Simulation summary

At the GFN1-xTB (tight binding) level, Ge7Si (space group P-4m2) (ε_[100] = -1%, uniaxial) (remark: doubtful: the gap is so narrow that the bands may be crossed or inverted) shows a computed band-gap energy of 0.02 eV.

According to DFT-HSE06, Cd2MgO4Sn (space group Imm2) (at a pressure of 5 GPa) has a computed band-gap energy of 0.00 eV.

According to DFT-HSE06, AuCoCuNi2 (space group P4mm) ((001) in-plane biaxial strain of -1.6%) (remark: doubtful: the cell isn't fully relaxed) has a computed band-gap energy of 0.00 eV.

At the HSE12s level, AlSr3 (space group P4/mmm) shows a computed band-gap energy of 0.00 eV.

According to sX-LDA, AlB2N3 (space group P6_3mc) has a computed band-gap energy of 4.96 eV.

At the CAM-B3LYP level, CoNbO6Pb2 (space group Fm-3m) shows a computed band-gap energy of 6.14 eV.

According to r²SCAN+D3(BJ), α-N (space group Pa-3) (started as Pa-3) has a computed band-gap energy of 7.74 eV. As measured, N2 (Pa-3) has an optical gap of 8.5 eV (film, 6 K, VUV absorption).

At the vdW-DF-cx level, Y2Fe2In (space group Cmmm) (+0.8% biaxial strain in the (010) plane) shows a computed band-gap energy of 0.00 eV.

According to GLLB-SC, S4SeSr3TeZn3 (space group C2) has a computed band-gap energy of 2.24 eV.

According to DFT (LDA), Al5Rh2Ti (space group Cm) (ε_[001] = +0.8%, uniaxial) has a computed band-gap energy of 0.00 eV.

At the DFT-PBEsol level, Cd3OSi (space group Imma) (lattice fixed to that of Ca3SiO) shows a computed band-gap energy of 0.00 eV.

According to evGW@r²SCAN, Rb2KAg3Sb2 (space group R-3m) (-2% biaxial strain in the (10-10) plane) has a computed band-gap energy of 2.00 eV.